Calculated properties

Q: What does PBEsol give for monoclinic ordered Cu5Sn0.5Ge0.5 (space group C2/m, no. 12) (at 3 GPa)?
A: The volume is 12.2 Å3/atom.

Task: estimate the PBEsol result for monoclinic Y2ScAu3O6 (space group C2/m, no. 12).
Answer: volume 15.2 Å3/atom

Q: What does LDA give for tetragonal ordered In0.5Al0.5Ge (space group P4/mmm, no. 123)?
A: The volume is 19.6 Å3/atom.

Task: estimate the r2SCAN+rVV10 result for Pb4CoCuAg2N2 (space group I4/mmm).
Answer: volume 19.7 Å3/atom

Task: estimate the HISS result for rhombohedral ordered CdS0.2Se0.8 (space group R3m, no. 160).
Answer: volume 27.8 Å3/atom

Task: estimate the HSE06 result for rhombohedral LaAuO2 (space group R-3m, no. 166).
Answer: volume 19.3 Å3/atom

Task: estimate the vdW-DF-cx result for rhombohedral BaAu3 (space group R-3m, no. 166).
Answer: volume 25.3 Å3/atom

Q: What does r2SCAN+rVV10+SOC give for monoclinic TiNbGe2Si2 (space group C2, no. 5)?
A: The volume is 15.0 Å3/atom.

Q: What does HSE06 give for B1-molybdenum mononitride (space group Fm-3m, no. 225)?
A: The volume is 9.8 Å3/atom.
In experiments on MoN (P63mc), the volume is 10.01 Å³/atom (diffraction).

Q: What does PBEsol give for orthorhombic Mo2CoPt5 (space group Amm2, no. 38)?
A: The volume is 14.5 Å3/atom.

Q: What does HSE06 give for monoclinic BaSb2O6 (barium metaantimonate) (space group C2/m, no. 12)?
A: The volume is 16.1 Å3/atom.
In experiments on BaSb2O6 (P-31m), the volume is 15.59 Å³/atom (294 K, diffraction).

Q: What does PBEsol give for BaRh3Ge2 (space group P6/mmm)?
A: The volume is 17.8 Å3/atom.

Task: estimate the r²SCAN result for trigonal MgHg2Zn3Se6 (space group P3m1, no. 156).
Answer: volume 25.5 Å3/atom

Task: estimate the PBEsol+D3(BJ) result for rhombohedral ordered Cd0.75Zn0.25S0.5Te0.5 (space group R3m, no. 160).
Answer: volume 26.6 Å3/atom

Q: What does r²SCAN give for trigonal Rb2ZrCl6 (rubidium hexachlorozirconate) (space group P-3m1, no. 164)?
A: The volume is 29.1 Å3/atom.
Measurements on Rb2ZrCl6 (Fm-3m) find a volume of 29.29 Å³/atom (diffraction).

Q: What does HSE06 give for hexagonal Sc2SbBi (space group P6_3/mmc, no. 194) (+1.5% biaxial strain in the (0001) plane)?
A: The volume is 26.8 Å3/atom.

Task: estimate the r2SCAN+D3(BJ)-ATM result for Ta3Nb3Pt2 (space group Pmm2).
Answer: volume 17.1 Å3/atom

Task: estimate the SevenNet-l3i5 (machine-learned potential) result for hexagonal TiPt2Ga (space group P6_3/mmc, no. 194).
Answer: volume 16.4 Å3/atom

Q: What does PBEsol give for monoclinic Ga4B2N4AsP (space group Cm, no. 8)?
A: The volume is 11.8 Å3/atom.

Q: What does r²SCAN give for Mo3Cr (space group Immm) (-1% biaxial strain in the (001) plane)?
A: The volume is 14.5 Å3/atom.

Q: What does PBEsol give for tetragonal TaPd (space group P4/nmm, no. 129)?
A: The volume is 16.1 Å3/atom.

Task: estimate the PET-OMAD-S (machine-learned potential) result for half-Heusler ZrIrAs.
Answer: volume 19.0 Å3/atom

Q: What does r2SCAN+rVV10 give for tetragonal RbIn4I5 (space group I4/m, no. 87) (+2.25% biaxial strain in the (001) plane)?
A: The volume is 44.2 Å3/atom.

Task: estimate the LDA result for Ga2AlAsSb2 (space group P3m1) (+0.75% uniaxial strain along [0001]).
Answer: volume 26.4 Å3/atom